Simulation summary

Q: What does r2SCAN+rVV10 give for BiInO3 in Pnma, no. 62?
A: The atomic volume is 14 Å³/atom.
When BiInO3 (Pnma) is measured, the volume is 13.99 Å³/atom (diffraction).

Task: estimate the r2SCAN+rVV10 result for Li5BO4 in I41md.
Answer: atomic volume 8 Å³/atom

Q: What does HSEsol give for Li2CdAl2Te5 in Cm, no. 8?
A: The atomic volume is 30 Å³/atom.

Task: estimate the r2SCAN+rVV10 result for BaPbBi2 in P4/mmm, no. 123.
Answer: atomic volume 33 Å³/atom